DFT-r2SCAN predicts that ordered Cd0.5Zn0.5S (P6_3mc) (P3m1 order with 50% unlike pairs) has a crystallographic density D_x of 4.485 g cm⁻³ and a mean NN distance of 2.385 angstrom. DFT (LDA) predicts that a freestanding sheet of ordered SiAs0.5P0.5 (+4% biaxial strain in its plane) has a theoretical direct gap E_g,dir of 1.398 eV. DFT-PBEsol predicts that Nb2TiVO8 (Pmmm) (-1.5% biaxial strain in the (001) plane) has a distance from titanium to the furthest atom in its first coordination sphere of 2.039 angstrom and an out-of-plane strain ε_⊥ for the (001) orientation of 0.725 %. DFT-PBE predicts that Mo2Ni6Ge3 (Pmmn) has a heat of formation of -0.15 eV atom⁻¹. DFT-r2SCAN gives AlB3N4 (P-4m2) (+3% biaxial strain in the (110) plane) a hole effective mass (harmonic mean over directions) of 0.715 mₑ, an E_strained − E_unstrained of 24.47 meV/atom and an average in-plane stress (σ_xx + σ_yy)/2 (tensile > 0) of 18.53 GPa. WC predicts that CrAlHfN3 (I4mm) (remark: doubtful: it includes the strain energy of another functional's geometry) has a heat of formation of -1.16 eV atom⁻¹. GFN1-xTB (tight binding) predicts that Mo3SnS8 (Pmm2) (+1.2% biaxial strain in the (010) plane) (remark: doubtful: it relaxed to a cell whose proportions differ from the given one's by over 8%) has a N(E) within ~0.4 eV of E_F of 0.190 states/eV per atom, an E_strained − E_unstrained of 2.822 meV/atom and an average in-plane stress (σ_xx + σ_yy)/2 (tensile > 0) of 2.039 GPa. r²SCAN+rVV10 predicts that ordered SnW0.5Mo0.5Se4 (Imm2) (-2.4% uniaxial strain along [001]) has a lattice parameter a of 3.558 angstrom, a unit-cell parameter b of 25.87 angstrom, a c of 5.978 angstrom, a crystallographic density D_x of 6.934 g cm⁻³, a mean NN distance of 2.613 angstrom and a shortest Mo–neighbor distance in the first coordination shell of 2.574 angstrom. DFT-PBE predicts that Ti4MoC5 (R-3m) (+1.5% uniaxial strain along [0001]) has a lattice parameter a of 3.050 angstrom, a c of 38.31 angstrom, a crystallographic density D_x of 5.607 g cm⁻³, a mean NN distance of 2.170 angstrom, a shortest Mo–neighbor distance in the first coordination shell of 2.181 angstrom and a distance from molybdenum to the furthest atom in its first coordination sphere of 2.181 angstrom. DFT-PBEsol predicts that Li2PtGa (F-43m) (-1.5% biaxial strain in the (110) plane) has a N(E) within ~0.2 eV of E_F of 0.333 states/eV per atom, a Fermi-surface average of v_F of 8.771 10⁵ m/s, an E_strained − E_unstrained of 3.648 meV/atom and an average in-plane stress (σ_xx + σ_yy)/2 (tensile > 0) of -2.973 GPa. rev-vdW-DF2 predicts that ordered W0.5Mo0.5BiI (P-6m2) has a crystallographic density D_x of 10.24 g cm⁻³, a mean NN distance of 2.858 angstrom, a lattice parameter a of 3.428 angstrom, a c of 15.16 angstrom and an average of the 3 shortest interatomic distances from the Bi site of 2.899 angstrom. DFT-PBEsol predicts that ordered AlAs0.75Sb0.25 (R3m) (at 2 GPa) has a hole effective mass (harmonic mean over directions) of 0.248 mₑ. DFT-r2SCAN predicts that Ag2Mn3NbO8 (C2/m) has a magnetization M of 0.29 Bohr magnetons per atom. DFT-PBE predicts that rhombohedral Ni3Se2 (R32) (-0.5% biaxial strain in the (0001) plane) has a mean atomic volume of 15.2 Å3/atom. Experiment gives unstrained Ni3Se2 (R32) a volume of 15.21 Å³/atom (diffraction). GLLB-SC gives ordered In0.5Ga0.5AlSe3 (Pm) (+4.5% shear strain between [001] and [010]) an effective mass of electrons of 0.31 mₑ. revPBE predicts that gallium bismide (P4/nmm) has a N(E) within ~0.4 eV of E_F of 0.330 states/eV per atom.